ZnCd2HgS4 (P-42m) by hybrid DFT (HSE06) → volume 24 Å³ per atom
Ru₂PdSi₂ (P4/mbm) by SevenNet-0 (machine-learned potential) → volume 14 Å³ per atom
Pd₃Si₂ (R3̄m), -2.4% biaxial strain in the (0001) plane by TM → volume 14 Å³ per atom
SnMgSe2 (P63mc) by r²SCAN+rVV10 → volume 28 Å³ per atom
TaPt₅ (C2/m) by r²SCAN+rVV10 → volume 15 Å³ per atom
SrLi₄P₂ (R3̄m) by DFT (LDA) → volume 17 Å³ per atom
Si4CGe3 (Amm2) by DFT-PBEsol → volume 18 Å³ per atom
Cd₃Hg₂S₄Te (Imm2), at 2 GPa by DFT (r2SCAN) → volume 26 Å³ per atom
Ti₄AuSiC₂ (P6̄m2) by PET-MAD-S 1.6 (machine-learned potential) → volume 13 Å³ per atom
CdIn₂SiAs₃P (Cm) by hybrid DFT (HSE06) → volume 25 Å³ per atom
CsRb₂AuF₄ (Imm2) by DFT (LDA) → volume 20 Å³ per atom
3R-MoTe2 (R3m), +3% biaxial strain in the (0001) plane by rev-vdW-DF2 → volume 27 Å³ per atom [measured: unstrained MoTe2 (P63/mmc): volume 24.96 Å³/atom (diffraction)]